Simulation summary

| Compound | Space group | experimental value | Theory | V/N [Å^3/atom] |
|---|---|---|---|---|
| PbB₄O₇ | Pmn2₁ | volume = 8.58 Å³/atom (293 K, diffraction) | LAK | 8.8 |
| CuLaOTe | P4/nmm | - | DFT (r2SCAN) | 20.5 |
| lacunar spinel V₄GaS₈ | F4̄3m | volume = 17.34 Å³/atom (diffraction) | vdW-DF-cx | 16.7 |
| CuN₃ | I4₁/a | - | DFT (LDA) | 10.5 |
| Hg₃Tl₂Se₄ | C2/c | volume = 27.26 Å³/atom (293 K, diffraction) | rev-vdW-DF2 | 28.4 |
| bixbyite La₂O₃ | - | volume = 18.62 Å³/atom (diffraction) | BEEF-vdW | 18.8 |
| Tl₂Te₃ | Cc | volume = 32.91 Å³/atom (diffraction) | rev-vdW-DF2 | 35.0 |
| CaC2-type LuC₂ | I4/mmm | - | DFT (LDA) | 11.9 |
| beta-SrCN₂ | R3̄m | volume = 17.12 Å³/atom (293 K, diffraction) | revPBE | 18.1 |
| KBH4 | P42/nmc | volume = 12.01 Å³/atom (diffraction) | B3LYP | 12.6 |
| SnCs₂P₂Se₆ | P2₁/c | volume = 32.97 Å³/atom (293 K, diffraction) | vdW-DF2 | 36.8 |
| orthoferrite FeYbO₃ | Pnma | volume = 11.01 Å³/atom (diffraction) | r2SCAN+D3 | 10.8 |
| spinel-type K₂HgC₄N₄ | - | volume = 23.61 Å³/atom (diffraction) | LAK | 23.6 |
| cadmium thiogallate (Ga₂CdS₄) | - | volume = 22.37 Å³/atom (diffraction) | optB86b-vdW | 22.5 |
| AuCu3-type Pt₃Lu | - | volume = 16.33 Å³/atom (diffraction) | HSEsol | 16.1 |
| antifluorite Na₂Se | - | volume = 26.31 Å³/atom (diffraction) | revTPSS | 26.7 |
| Mo5Ge3 | P63/mcm | - | PBE0 | 15.1 |
| perovskite KCoF3 | Pm-3m | volume = 13.49 Å³/atom (diffraction) | vdW-DF2 | 14.3 |
| SnAg₂BaS₄ | I222 | volume = 24.78 Å³/atom (diffraction) | optB88-vdW | 25.4 |
| RbH₂PO₄ | I4̄2d | RbH2PO4 (Fdd2): volume = 13.04 Å³/atom (diffraction) | vdW-DF3-opt2 | 12.8 |
| V₂Ba₂Te₂O₁₁ | P2₁/m | volume = 16.18 Å³/atom (293 K, diffraction) | DFT-PBE | 17.1 |
| orthorhombic ZnSiN2 | Pna21 | - | MS2 | 10.2 |
| HgIn2S4 | Fd-3m | volume = 22.57 Å³/atom (diffraction) | MS2 | 23.3 |
| clathrate-I Au₃Ba₄Ge₂₀ | - | volume = 23.32 Å³/atom (diffraction) | vdW-DF-cx | 23.4 |